DFT results

Crystal & Space group & Case & Functional & Remark & Result & experiment \\
\hline
cubic intermetallic CoCu7 & Fm-3m & - & EAM (force field) & not the ground state; without LO-TO splitting & top optical phonon 286 cm⁻¹ & - \\
C8H6N2O2S4 & P-1 & - & optB88-vdW & - & energy of formation -0.27 eV per atom & - \\
Tl2GeI4 & I4/mmm & - & evGW0@r²SCAN & - & calculated band gap 1.14 eV & - \\
cubic zirconium iron germanide (Zr4Fe7Ge6) & Im-3m & +1.5% isotropic strain within the (001) plane & r2SCAN meta-GGA & - & volume 15.5 Å³ per atom & - \\
orthorhombic intermetallic FeRhIr4 & Amm2 & - & mBEEF & - & density of states within about 0.2 eV of the Fermi level 1.057 states/eV per atom; spin polarisation near the Fermi level 13.27 %; largest spin moment on one atom 3.158 μB & - \\
trigonal lithium hexafluoroplumbate & P321 & - & r2SCAN meta-GGA & without LO-TO splitting & top optical phonon 539 cm⁻¹ & - \\
CoNi4Ru2Ge4 & P3m1 & - & DFT (PBEsol) & - & energy of formation -0.18 eV per atom & - \\
trigonal CsCrSO6 & P312 & - & r2SCAN meta-GGA & - & energy of formation -1.49 eV per atom & - \\
La6CoSn2 & P-62m & -1.5% biaxial strain in the (0001) plane & HSE06 hybrid DFT & - & calculated band gap 0.00 eV & - \\
tetragonal intermetallic BaYBi & I4/mmm & - & GAM & - & density of states within about 0.2 eV of the Fermi level 1.486 states/eV per atom & - \\
orthorhombic intermetallic Co6CuAg & Pmm2 & under 10 GPa pressure & MS-B86bl & - & net moment 1.34 μB per atom & - \\
rhombohedral B5PAs3Sb & R3m & +0.5% isotropic strain within the (0001) plane & r2SCAN meta-GGA & - & hole mass (harmonic mean over directions) 0.274 m_e; energy relative to the unstrained cell 0.738 meV/atom; mean in-plane stress, positive in tension 1.745 GPa & - \\
orthorhombic Ti3Ni3GeSi2 & Imm2 & at the lattice parameters of Ti3Pt3GeSi2 & r2SCAN meta-GGA & - & median energy of the optical transitions 2.399 eV & - \\
hexagonal indium(I) sulfide & P6_3/mmc & - & DFT-LDA & - & volume 24.2 Å³ per atom & - \\
trigonal InAl3Sb3As & P3m1 & biaxially strained by +2% in the (11-20) plane, cell otherwise fixed & DFT (PBEsol) & - & energy relative to the unstrained cell 8.679 meV/atom; mean in-plane stress, positive in tension 2.334 GPa & - \\
orthorhombic CH3GeNO & Pnma & under 2 GPa pressure & r²SCAN+D3(BJ) & - & hole mass (harmonic mean over directions) 2.286 m_e & - \\
orthorhombic intermetallic Fe3Pd2Ni & Imma & -0.8% isotropic strain within the (001) plane & DFT (PBEsol) & - & density of states within about 0.4 eV of the Fermi level 0.733 states/eV per atom; spin polarisation near the Fermi level -51.46 %; largest spin moment on one atom 2.883 μB; energy relative to the unstrained cell 1.194 meV/atom; mean in-plane stress, positive in tension -2.003 GPa & - \\
tetragonal CuInSeS & P-4 & - & r2SCAN meta-GGA & doubtful: the gap is so narrow that the bands may be inverted & mean electron mass 0.04 electron masses & - \\
hexagonal zirconium cobalt silicide (ZrCoSi) & P6_3mc & - & r2SCAN meta-GGA & - & density of states within about 0.2 eV of the Fermi level 0.774 states/eV per atom & - \\
triclinic nickel manganese niobium oxide (NiMn2NbO6) & P1 & - & r²SCAN+rVV10 & doubtful & mean electron mass 2.73 electron masses & - \\
rhombohedral rubidium gold fluoride (RbAuF6) & R-3m & - & DFT (PBEsol) & - & volume 16.6 Å³ per atom & - \\
tetragonal intermetallic Mn4NiAl5 & P4/mmm & +2% isotropic strain within the (100) plane & DFT (PBEsol) & - & net moment 0.90 μB per atom & unstrained Ni0.2Mn0.8Al (alloy, Pm-3m): saturation moment per atom 0.62 μB (4 K, vibrating sample magnetometry) \\
trigonal CaBSbO5 & P3_121 & - & r2SCAN meta-GGA & - & calculated smallest direct gap 1.989 eV & - \\
C8H20AuF6N4P & C2/m & - & SevenNet-l3i5+D3(BJ) (machine-learned potential) & - & volume 9.4 Å³ per atom & volume 9.40 Å³/atom (90 K, diffraction) \\